Simulation summary

crystal	space group	case	method	volume [Å^3/atom]	experiment
orthorhombic titanium nickel palladium germanide Ti3NiPd2Ge3	Amm2, No. 38	[100] axis strained uniaxially by +1.5%	MACE-MPA-0 (machine-learned potential)	15.2	-
cubic lithium potassium mercury telluride LiKHgTe	F-43m, No. 216	-	PET-OMat-S (machine-learned potential)	30.2	-
TlInSeI6	I-4	-	TM	36.8	-
monoclinic Sn3S4Se2	Cm, No. 8	-	r2SCAN+D3(BJ)	24.1	-
hexagonal Ca3GaAsO3	P6_3/mmc, No. 194	-	r2SCAN meta-GGA	20.2	-
TaPt2	Cmcm	-	HSE06 hybrid DFT	16.0	volume 15.90 Å³/atom (diffraction)
tetragonal Hf2Mo intermetallic	I4/mmm, No. 139	-	OFR2	19.3	-
monoclinic ordered Sn0.4Si0.1Ge0.5	Cm, No. 8	-	DFT-LDA	25.7	-
CuCdSn2Sb4	I-4	-	rev-vdW-DF2	33.6	-
Ba4AsBr4Cl	Immm	-	r2SCAN meta-GGA	39.5	-
tetragonal tantalum vanadium aluminum nitride Ta2VAlN2	P4/nmm, No. 129	-	GGA-PBEsol	11.7	-
cubic Pd3Ga intermetallic	Pm-3m, No. 221	-	AM05	14.4	-
tetragonal ordered Mg0.5Zn0.5BeS2	P-42m, No. 111	-	r2SCAN meta-GGA	17.6	-
orthorhombic magnesium nickel thorium nitride MgNiTh2N4	Pmm2, No. 25	-	r2SCAN+SOC	15.0	-
CdCN2	R-3m	-	AM05	8.7	-
rhombohedral sodium iridium sulfide NaIrS2	R-3m, No. 166	-	r2SCAN meta-GGA	17.8	-
monoclinic ScSbSe3	P2_1/m, No. 11	-	PET-OMAD-S (machine-learned potential)	26.7	-
BeZn3S4	P-43m	-	PET-OMat-S (machine-learned potential)	18.6	-
TaTi2SiC4	P3m1	-1.6% uniaxial strain along [0001]	MACE-MPA-0 (machine-learned potential)	12.7	-
tetragonal barium titanium nitride BaTiN2	P4/nmm, No. 129	-	r2SCAN+rVV10	15.8	-
rhombohedral ordered In0.25Al0.75As0.25Sb0.75	R3m, No. 160	-	r2SCAN meta-GGA	29.1	-
PbCd2Se3	Imm2	-	PET-OMAD-S (machine-learned potential)	31.3	-
orthorhombic ZrGaAl2 intermetallic	Fmmm, No. 69	-	HISS	17.4	-
trigonal B4P3Sb	P3m1, No. 156	-	HSE12s	13.0	-
monoclinic indium aluminum gallium phosphide In3AlGa2P6	C2/m, No. 12	-	GGA-PBEsol	18.3	-
Tl2PbI4	C2/m	-	r2SCAN meta-GGA	44.2	-
Mg6CdO7	Immm	-	GGA-PBEsol	10.0	-
tetragonal HfNbRuZn intermetallic	I4/mmm, No. 139	-	HSE06 hybrid DFT	16.6	-
InAlN2	Pmn21	+0.8% uniaxial strain along [010]	r2SCAN meta-GGA	12.8	-
BaSrSn2N4	I-4	-0.5% uniaxial strain along [110]	vdW-DF-cx	17.9	-
Sr2NiCu	R3m	-	DFT-LDA	27.5	-
ScNiAl2	Cmcm	-	HISS	15.7	-